SnSc4Te7 (P-3m1) | r2SCAN+rVV10 | min. optical phonon freq. at Γ (imag. as negative): 15.62 cm^-1
V2AgPd5 (I4/mmm) | WC (remark: not the ground state) | electronic density of states near the Fermi level (within about 0.2 eV): 1.180 states/eV per atom | spin polarisation near the Fermi level: 91.96 % | largest on-site spin moment: 1.681 μ_B
tetragonal scheelite BiVO4 (#88), +1% [001] uniaxial strain | r2SCAN+D3(BJ) | mean atomic volume: 12.6 Å³/atom [observed: unstrained BiVO4 (Pbcn): volume 13.51 Å³/atom (diffraction)]
Na2MgGeTe4 (I-4) | PBEsol0 | computed smallest direct gap: 2.642 eV
Hf2TiSiC4 (#156), under 8 GPa pressure | r²SCAN | computed band-gap energy: 1.05 eV
LaPt2Ge2 (I4/mmm) | optB88-vdW | electronic density of states near the Fermi level (within about 0.2 eV): 0.630 states/eV per atom
TaCu3 (Fm-3m) | HSE06 (remark: doubtful: it includes the strain energy of another functional's geometry) | enthalpy of formation: 0.18 eV/atom
hexagonal Gd2O3, biaxial ε∥ = -3.6%, (10-10) plane | PBEsol (remark: without LO-TO splitting) | ω_max(Γ): 488 cm^-1 [observed: unstrained Gd2O3 (Ia-3): highest zone-centre phonon 569 cm⁻¹ (powder, Raman)]
MgIrGa (I4mm) | optB88-vdW (remark: doubtful: it includes the strain energy of another functional's geometry) | enthalpy of formation: -0.39 eV/atom
GaAl3Sb4 (#160) | HSE06 | mean atomic volume: 29.3 Å³/atom
InPbSb2 (R-3m) | HISS | computed band-gap energy: 0.00 eV
Ta5Cu (#12) | PBEsol | mean atomic volume: 16.8 Å³/atom
AgCuMgSiTe4 (I-4) | PET-OMat-S (machine-learned potential) (remark: without LO-TO splitting) | ω_max(Γ): 340 cm^-1
MgZnC4N4S4 (#82) | r²SCAN | enthalpy of formation: -0.21 eV/atom
V2O5 (P-1), +2% uniaxial strain along [100], other dimensions held | HSE06+D3(BJ) (remark: without LO-TO splitting) | ω_max(Γ): 1106 cm^-1 [observed: unstrained V2O5 (layered V2O5 (PDF 41-1426), Pmmn): highest zone-centre phonon 996 cm⁻¹ (powder, operando Raman spectroscopy)]
Sn2AsTe (#166) | r²SCAN | 300 K lattice-scattering resistivity in the basal plane: 39.03 μΩ cm | c-axis electron-phonon resistivity at room temperature: 50.67 μΩ cm | λe-ph: 1.353 | electron mean free path (EMFP) at room temperature: 2.866 nm
AlIn6GaN8 (#156) | PET-OMAD-S (machine-learned potential) | mean atomic volume: 14.4 Å³/atom
PdPtAu2Cu2In2 (#21) | AM05 | electronic density of states near the Fermi level (within about 0.4 eV): 0.327 states/eV per atom
PbSi4C (Imm2), -1.2% uniaxial strain along [010] | HSE06 | electronic density of states near the Fermi level (within about 0.2 eV): 0.222 states/eV per atom | strain energy Es: 0.980 meV/atom | σ (uniaxial, tension positive): -1.522 GPa
NbO (#221), +1% [111] uniaxial strain | MS2 | mean atomic volume: 12.5 Å³/atom [observed: unstrained NbO (Pm-3m): volume 12.44 Å³/atom (diffraction)]
Mg2La4TlGaN2 (#139) | PET-OMat-S (machine-learned potential) | Debye temperature from elastic constants: 285.9 K
PTeS2 (#1) | optB86b-vdW | electron effective mass: 0.37 m_e
CdZnS2 (Pmn21) | HSE06 | computed smallest direct gap: 2.591 eV
GeSc2STe3 (#160), biaxial ε∥ = -0.5%, (0001) plane | r²SCAN | electronic density of states near the Fermi level (within about 0.2 eV): 0.241 states/eV per atom
VO (R-3m) | WC | electronic density of states near the Fermi level (within about 0.2 eV): 0.713 states/eV per atom | ⟨vF⟩: 4.523 10⁵ m/s
Ga2SeTe2 (#44), under 4 GPa pressure | PET-MAD-S 1.6 (machine-learned potential) | average lattice thermal conductivity at room temperature: 6.469 W/(m K) | directionally averaged lattice thermal conductivity at room temperature without isotope scattering: 6.661 W/(m K)
RbNa2NbO4 (#121) | PBEsol | mean atomic volume: 16.7 Å³/atom
MgP4 (#14), under 5 GPa pressure | PBEsol | min. optical phonon freq. at Γ (imag. as negative): 119.2 cm^-1 | average lattice thermal conductivity at room temperature: 10.58 W/(m K) | directionally averaged lattice thermal conductivity at room temperature without isotope scattering: 10.68 W/(m K)
MgHfIrIn (#216) | r²SCAN | computed band-gap energy: 0.93 eV
NiAg4Al5 (P4/mmm) | PBEsol | min. optical phonon freq. at Γ (imag. as negative): 28.34 cm^-1
orthorhombic perovskite BiInO3 (#33) | r²SCAN | min. optical phonon freq. at Γ (imag. as negative): 62.71 cm^-1 | one-third of the trace of the high-frequency dielectric tensor: 5.437 | isotropically averaged refractive index n(λ → ∞): 2.332
AgBiS2 (P-4m2), on the lattice of AgInS2 | r²SCAN | mean distance to the closest neighbouring atom: 2.472 Å | average nearest-neighbor distance at the 4-coordinate Bi site: 2.626 Å